Simulation summary

## TlLuMgS3 [P21/m]
hybrid DFT (HSE06) results
theoretical energy band gap: 2.1 eV

## zinc pyrosulfate [P-1]
GW (G0W0@r2SCAN) results
theoretical energy band gap: 8.8 eV

## dilithium tetrachlorocuprate(II) [C2/m]
r2SCAN+rVV10 results
theoretical energy band gap: 1.1 eV

## RbAg3S2 [P-3m1]
hybrid DFT (HSE06) results
theoretical energy band gap: 2.8 eV

## BeP2O6 [P43212]
GW (G0W0@r2SCAN) results
theoretical energy band gap: 9.9 eV

## CaAs3 [P-1]
r2SCAN+rVV10 results
theoretical energy band gap: 0.0 eV
measured: band gap 0.17 eV (roughly, at an unstated temperature, by magneto-infrared spectroscopy, on a single crystal)

## rubidium zinc bromide [P2_1/m]
hybrid DFT (HSE06) results
theoretical energy band gap: 4.9 eV

## CdVF4 [I4_1md]
hybrid DFT (HSE06) results
theoretical energy band gap: 1.4 eV

## ordered Cs0.75Li0.25Au [Pmmn]
hybrid DFT (HSE06) results
theoretical energy band gap: 1.1 eV

## MgBeSi2N4 [Pmn2_1]
DD-r2SCANH results
theoretical energy band gap: 6.9 eV

## Mg2B2O5 [P-1]
hybrid DFT (HSE06) results
theoretical energy band gap: 7.2 eV

## Tl3BiO3 [P31m]
hybrid DFT (HSE06) results
theoretical energy band gap: 2.5 eV

## ordered CaMg1.5Cd0.5As2 [P3m1]
hybrid DFT (HSE06) results
theoretical energy band gap: 1.8 eV

## Ta2WOs [F-43m]
DFT (PBE) results
theoretical energy band gap: 0.0 eV

## LiBeNiCo3O8 [R3m], no spin
r2SCAN+U results
theoretical energy band gap: 0.9 eV

## inverse spinel magnesium thioindate [Imma]
r2SCAN+rVV10 results
theoretical energy band gap: 1.6 eV

## Cs3LaCl6 [R-3c]
hybrid DFT (HSE06) results
theoretical energy band gap: 6.5 eV

## Nowotny–Juza lithium zinc arsenide
hybrid DFT (HSE06) results
theoretical energy band gap: 1.5 eV
measured: band gap 1.5 eV (direct)

## LaGaOSe2 [Pca2_1]
hybrid DFT (HSE06) results
theoretical energy band gap: 2.6 eV

## alpha-dicobalt silicide
DFT (PBEsol) results
theoretical energy band gap: 0.0 eV
measured: band gap 0 eV (metallic, no gap)

## K2WBr6 [I4/m]
r2SCAN+rVV10 results
theoretical energy band gap: 0.3 eV

## NaBeAlP2 [P3m1]
hybrid DFT (HSE06) results
theoretical energy band gap: 2.4 eV

## Ba2Bi2Se2S3 [Amm2]
hybrid DFT (HSE06) results
theoretical energy band gap: 0.3 eV

## Cs2Cd5Te6 [P-4m2]
hybrid DFT (HSE06) results
theoretical energy band gap: 1.3 eV